Computed values

Task: estimate the PBEsol result for cubic nickel diphosphide in Pa-3.
Answer: E_f -0.48 eV atom⁻¹
Experiment gives NiP2 (C2/c) a formation enthalpy of -129 kJ/mol, or -0.4457 eV/atom (powder, thermochemical tables).

Task: estimate the LDA result for cubic AgPtSb in F-43m.
Answer: calculated bandgap energy 0.00 eV

Q: What does PBEsol give for InGa2N3 in Imm2?
A: The lattice parameter a is 3.277 angstrom, the b is 9.879 angstrom, the c-axis lattice parameter is 4.669 angstrom, the crystallographic density D_x is 6.509 g cm⁻³, the average nearest-neighbor distance ⟨d_NN⟩ is 1.976 angstrom and the shortest bond length from N to its first coordination sphere is 1.942 angstrom.

Task: estimate the GLLB-SC result for wurtzite zinc telluride in P6₃mc (under biaxial strain of +2.4% in the (0001) plane, other dimensions fixed).
Answer: calculated minimum direct energy gap 1.730 eV
Experiment gives ZnTe (P63mc) a band gap of 2.3 eV (nanostructure, micro-photoluminescence of single nanowires at room temperature).

Q: What does HSE06 give for Rh2O3(II)-type indium sesquioxide (under uniaxial strain of +0.75% in the [010] direction)?
A: The calculated bandgap energy is 2.45 eV.
As measured, unstrained In2O3 (Ia-3) has a band gap of 2.61 eV (indirect).

Task: estimate the r2SCAN+rVV10 result for Cs3RbPd2Te2Se2 in P1 (remark: doubtful: it includes the strain energy of another functional's geometry).
Answer: enthalpy of mixing ΔH_mix from the C2 end members Cs₃RbPd₂Te₄ and Cs₃RbPd₂Se₄ 15.10 meV atom⁻¹

Task: estimate the HSE06 result for indium orthovanadate-III (+2.25% [010]/[001] shear strain).
Answer: calculated minimum direct energy gap 4.838 eV, E_strained − E_unstrained 1.075 meV atom⁻¹ and shear stress component 1.124 GPa

Q: What does r2SCAN-L give for cubic AgTeF₆ in Fm-3m?
A: The calculated bandgap energy is 0.00 eV.

Q: What does r2SCAN+SOC give for LaYTl2S4 in P2/m?
A: The E_f is -1.71 eV atom⁻¹.

Task: estimate the BLYP result for tetragonal Ti₃Mo₂Pd in P4/mmm.
Answer: N(E) within ~0.2 eV of E_F 1.055 states/eV per atom

Q: What does PBEsol give for hexagonal Li₂Ca₂PAs in P-6m2 (remark: without LO-TO splitting)?
A: The maximum zone-center phonon frequency (no LO-TO splitting) is 458 cm⁻¹.

Q: What does PET-OMAD-S (machine-learned potential) give for monoclinic B₂AsP in Cm?
A: The K_0 is 151 GPa.